Calculated properties

AM05 run on Sb2V2P3Cl3 [Pmm2], pressurized to 2 GPa finished: calculated E_g = 0.00 eV
MACE-MPA-0 (machine-learned potential) run on CaSc2Si2O8 [P-3c1] (remark: without LO-TO splitting) finished: highest phonon wavenumber at q = 0 (without LO–TO splitting) = 1058 1/cm
DFT (PBE) run on Ta2VSi6 [C222] finished: cell volume per atom = 14.2 Å³ per atom
DFT (PBE) run on wurtzite ZnTe, under uniaxial strain of -3% in the [0001] direction finished: calculated E_g = 1.20 eV; vs experiment: ZnTe (P63mc): band gap = 2.3 eV (nanostructure, micro-photoluminescence of single nanowires at room temperature)
CHGNet 0.3.0 (machine-learned potential) run on MnFe3Ni4 [P2/m], -0.75% equibiaxial strain in (001) finished: energy relative to the unstrained structure = 0.722 meV atom⁻¹, average of the two in-plane principal stresses (tension taken as positive) = -1.410 GPa
DFT (PBEsol) run on ordered Ge0.5Si2.5N4 [R-3m] (remark: without LO-TO splitting) finished: highest phonon wavenumber at q = 0 (without LO–TO splitting) = 927 1/cm
RPBE run on NbCo3 [Pm-3m], in the NbRu3 lattice finished: electronic DOS in a window of about ±0.2 eV centered on the Fermi energy = 1.047 states/eV per atom, average Fermi velocity = 1.985 10⁵ m/s, spin polarization near E_F = -93.27 %, maximum local spin moment = 0.823 μB
MACE-MPA-0 (machine-learned potential) run on Mo9PtNiCu [P4mm] finished: cell volume per atom = 14.9 Å³ per atom
DFT (PBEsol) run on In2O [Pn-3m] finished: density of states at the Fermi level = 0.483 states/eV per atom
SevenNet-l3i5 (machine-learned potential) run on Ba2InNbO6 [P4/mmm], +1% biaxial strain in the (001) plane, other dimensions held finished: energy relative to the unstrained structure = 3.076 meV atom⁻¹, average of the two in-plane principal stresses (tension taken as positive) = 3.198 GPa
r2SCAN meta-GGA run on pyrite IrO2 finished: mass per unit volume = 12.81 g/cm³, average nearest-neighbour interatomic distance = 1.997 Å, lattice constant a = 4.881 Å, average distance from the Ir site to its 6 nearest neighbors = 1.997 Å; vs experiment: IrO2 (P42/mnm): density = 11.7 g/cm³
vdW-DF-cx run on Sc2Ge2Te5 [P-3m1] finished: harmonic average of the effective mass of holes over crystal directions = 0.709 mₑ
DFT (PBEsol) run on Mg2TlInI8 [Cmmm] finished: cell volume per atom = 38.2 Å³ per atom
DFT (PBE) run on TiVO4 [Pmc2_1] finished: electronic DOS in a window of about ±0.4 eV centered on the Fermi energy = 0.225 states/eV per atom, spin polarization near E_F = 71.26 %, maximum local spin moment = 0.970 μB
DFT (PBE) run on In6AlGaSe8 [Amm2], in the In6AlGaTe8 lattice finished: harmonic average of the effective mass of holes over crystal directions = 0.812 mₑ
PET-OMat-S (machine-learned potential) run on LiIrAu [Imma], under uniaxial strain of -2.4% in the [100] direction finished: cell volume per atom = 17.7 Å³ per atom
DFT (PBEsol) run on ordered CrP0.5As0.5 [Pmn2_1], under uniaxial strain of +3% in the [010] direction finished: electronic DOS in a window of about ±0.2 eV centered on the Fermi energy = 1.052 states/eV per atom, spin polarization near E_F = 26.80 %, maximum local spin moment = 0.753 μB
GLLB-SC run on Ta2O5 [Cmmm], -1% equibiaxial strain in (100) finished: calculated minimum direct band gap = 5.005 eV; vs experiment: unstrained Ta2O5 (Amm2): band gap = 4.0 eV (powder, diffuse reflectance)
GW (G0W0@PBE) run on WSSe [P-6m2] (remark: doubtful) finished: calculated E_g = 1.16 eV; vs experiment: WSSe (P3m1): optical gap = 1.89 eV (film, 1 layer, 4 K, reflectance contrast and photoluminescence)
EAM (force field) run on Fe2CoPd [P-6m2] finished: Voigt–Reuss–Hill shear modulus = 43.90 GPa, Hill Young's modulus E_H = 120.3 GPa, elastic modulus C11 = 221.9 GPa, elastic modulus C12 = 152.1 GPa, elastic modulus C13 = 99.06 GPa, elastic modulus C33 = 250.1 GPa
r2SCAN meta-GGA run on CaZrMn2Co2 [Imm2] (remark: doubtful: it relaxed to a cell whose proportions differ from the given one's by over 8%) finished: calculated E_g = 0.00 eV
DFT-LDA run on CdSnO3 [Cm] (remark: doubtful: it includes the strain energy of another functional's geometry) finished: ΔE_f = -1.62 eV per atom
DFT (PBEsol) run on MoIn4 [Immm] (remark: doubtful) finished: mass per unit volume = 7.921 g/cm³
DFT (PBE) run on cubic perovskite LaFeO3 finished: electronic DOS in a window of about ±0.2 eV centered on the Fermi energy = 0.478 states/eV per atom, spin polarization near E_F = -54.61 %, maximum local spin moment = 2.727 μB; vs experiment: LaFeO3 (Pnma): ordered moment = 4.65 μB (for Fe, 43 K, neutron powder diffraction)